Computed values

formula, symmetry, case, experimental value, theory, remark, result
TaW6N7, R-3, -, -, MACE-MPA-0 (machine-learned potential), without LO-TO splitting, maximum zone-center phonon frequency (no LO-TO splitting) 657 1/cm
Na2S, Pnma, -, Na2S (Fm-3m): formation enthalpy -89.8 kcal/mol (291 K), PET-OMat-S (machine-learned potential), -, ΔEf -1.04 eV per atom
ordered Cu3Sb1.5As0.5, R-3m, -, -, r²SCAN, -, theoretical density 6.846 g/cm^3; mean nearest-neighbour distance 2.439 angstrom; a-axis lattice constant 8.316 angstrom; unit-cell edge length c 9.981 angstrom; average Cu-site bond length (8 nearest neighbors) 2.728 angstrom
Nb6GaAl, Pm-3, -, -, GGA-PBEsol, -, ΔEf -0.20 eV per atom
InTe, P6_3/mmc, -, -, PBE+D3(BJ), -, lowest zone-center optical phonon frequency (negative if imaginary) 17.39 1/cm
TiS, P6_3/mmc, +1% axial strain along [0001] at fixed cross-section, -, LDA, -, density of states within about 0.2 eV of the Fermi energy 0.557 states/eV per atom; average band velocity magnitude at EF 2.798 10⁵ m/s; strain energy 1.419 meV per atom; σ_uniaxial (tensile > 0) 3.399 GPa
Al2NiPt, P2_1, "biaxial ε∥ = -1.6%, (010) plane", -, GGA-PBEsol, -, a-axis lattice constant 4.651 angstrom; b 4.826 angstrom; unit-cell edge length c 4.656 angstrom; theoretical density 9.781 g/cm^3; mean nearest-neighbour distance 2.438 angstrom; shortest Pt–X distance (X in the first shell) 2.465 angstrom
AlNiIrPt, R3m, -, -, GGA-PBE, -, ΔEf -0.27 eV per atom
InOCl, -, "sheet, +1.2% biaxial strain in its plane", -, HSE, -, EA 4.88 eV
monoclinic HfO2, P2_1/c, -, volume 11.53 Å³/atom (diffraction), GGA-PBE, -, V/N 11.7 Å³ per atom
GaAuTe2, C2/m, -, -, GGA-PBE, -, V/N 24.9 Å³ per atom
SbNiS3, C2/m, at p = 1.5 GPa, -, rVV10, -, density of states within about 0.2 eV of the Fermi energy 0.473 states/eV per atom
LiCaAlF6, P-31c, -, -, PET-MAD-S 1.6 (machine-learned potential), -, ΔEf -3.88 eV per atom
Cu2O, Pn-3m, -1.5% [111] uniaxial strain, unstrained Cu2O (Pn-3m): volume 12.96 Å³/atom (diffraction), rigid-ion Morse (force field), -, V/N 12.9 Å³ per atom
α-GeSe, Pnma, -, volume 22.91 Å³/atom (diffraction), optB88-vdW, -, V/N 25.0 Å³ per atom
TiSi, Cmmm, at p = 5 GPa, -, GGA-PBEsol, without LO-TO splitting, maximum zone-center phonon frequency (no LO-TO splitting) 385 1/cm